Calculated properties

Crystal	Symmetry	System	Method	Result	lab value
Ge<sub>3</sub>Si<sub>3</sub>N<sub>8</sub>	Pm, #6	O<sub>N</sub> (site 4 of 8), with 12.5% oxygen	DFT-PBEsol	lattice parameter a 7.892 Å; lattice parameter b 2.981 Å; c lattice constant 8.234 Å; mean dopant–neighbour distance over the 3 closest atoms 1.946 Å; change in average atomic volume 4.551 %	-
MoWSeTe<sub>3</sub>	P3m1, #156	Br<sub>Te</sub> (site 3 of 3), 1/12 substitution	rev-vdW-DF2	lattice parameter a 3.455 Å; c lattice constant 13.90 Å; mean dopant–neighbour distance over the 3 closest atoms 2.643 Å; change in average atomic volume -0.624 %	-
Si3C2	R3m	-	DFT-PBEsol	lattice parameter a 3.095 Å; c lattice constant 42.43 Å	-
niobium(V) oxide (Nb<sub>2</sub>O<sub>5</sub>)	Pbam, #55	-	DFT-PBEsol	lattice parameter a 5.652 Å; lattice parameter b 12.02 Å; c lattice constant 3.543 Å	-
GaInPSb	P3m1, #156	Si<sub>P</sub>, +2% biaxial strain in the (0001) plane (indexed on the ordered cell), 25% Si doping	DFT-PBE	lattice parameter a 4.359 Å; c lattice constant 7.190 Å; mean dopant–neighbour distance over the 4 closest atoms 2.561 Å; change in average atomic volume 1.198 %	-
sodium tantalate (NaTaO<sub>3</sub>)	Cmcm, #63	-	DFT-PBE	lattice parameter a 7.182 Å; lattice parameter b 8.342 Å; c lattice constant 5.734 Å; density 4.871 g/cm³; average nearest-neighbor distance 1.977 Å; shortest interatomic contact 1.799 Å	NaTaO3 (perovskite type, Pnma): density 7.119 g/cm³ (X-ray cell volume)
cadmium zirconate (CdZrO<sub>3</sub>)	R3c, #161	Y<sub>Zr</sub>, 1/6 substitution	DFT-PBEsol	lattice parameter a 5.569 Å; c lattice constant 14.70 Å; mean dopant–neighbour distance over the 6 closest atoms 2.244 Å; change in average atomic volume 1.982 %	-
SnSi<sub>5</sub>C<sub>6</sub>	P3m1, #156	P<sub>C</sub> (site 2 of 6), 1/24 substitution	DFT-PBEsol	lattice parameter a 3.185 Å; c lattice constant 15.67 Å; mean dopant–neighbour distance over the 4 closest atoms 2.183 Å; change in average atomic volume 2.318 %	-
AlIn<sub>5</sub>N<sub>6</sub>	P3m1, #156	-	DFT-PBEsol	lattice parameter a 3.463 Å; c lattice constant 16.91 Å	-
NbSiC<sub>2</sub>	Cm, #8	Sb<sub>Si</sub> (site 2 of 2), +1.2% biaxial strain in the (11-20) plane (indexed on the ordered cell), 12.5% Sb doping	DFT-PBE	lattice parameter a 5.642 Å; lattice parameter b 3.236 Å; c lattice constant 11.15 Å; mean dopant–neighbour distance over the 4 closest atoms 2.126 Å; change in average atomic volume 1.274 %	-
Ba<sub>2</sub>AsSbO<sub>6</sub>	P4/mmm, #123	-	DFT-PBEsol	lattice parameter a 4.108 Å; c lattice constant 8.275 Å; density 6.745 g/cm³; average nearest-neighbor distance 2.196 Å; average nearest-neighbor distance around As (CN = 6) 2.078 Å	-
MoWN<sub>2</sub>	P6<sub>3</sub>/mmc, #194	Ti<sub>W</sub>, 1/8 substitution	DFT-PBE	lattice parameter a 2.857 Å; c lattice constant 11.49 Å; mean dopant–neighbour distance over the 6 closest atoms 2.199 Å; change in average atomic volume -0.406 %	-
Remeika phase Sn<sub>13</sub>Co<sub>4</sub>La<sub>3</sub>	-	-	DFT-PBEsol	lattice parameter a 9.548 Å	a = 9.643 Å (single crystal, 298 K, single-crystal X-ray diffraction)
3R-silver indium oxide	-	P<sub>O</sub>, 1/14 substitution	DFT-PBEsol	lattice parameter a 3.315 Å; c lattice constant 19.17 Å; mean dopant–neighbour distance over the 4 closest atoms 2.436 Å; change in average atomic volume 3.782 %	-
Ga5PAs4	R3m	-	DFT-PBE	lattice parameter a 4.028 Å; c lattice constant 49.34 Å	-
HZO (HfZrO<sub>4</sub>)	P-4m2, #115	Bi<sub>Hf</sub>, with 25% bismuth	DFT-PBEsol	lattice parameter a 3.610 Å; c lattice constant 5.242 Å; mean dopant–neighbour distance over the 4 closest atoms 2.210 Å; change in average atomic volume 3.321 %	-